* (0001) Sc2Zr5N8 surface (R-3m, No. 166): r²SCAN surface energy 0.5 J/m2
* Na2Li2Sr2CaSi2N6 (Cm, No. 8): PBEsol ΔSCF, scaled to measurement estimated energy of Ce³⁺'s lowest 4f-5d absorption 2.67 eV
* (100) La16RuBi11Te4 surface (I4/mmm, No. 139): RPBE adsorption energy of N by RPBE -1.17 eV
* ordered Ge0.5Si0.5Se2 (I-4, No. 82): r2SCAN+rVV10, without spin-orbit coupling, averaged at 300 K, over all directions mean hole mass 1.07 mₑ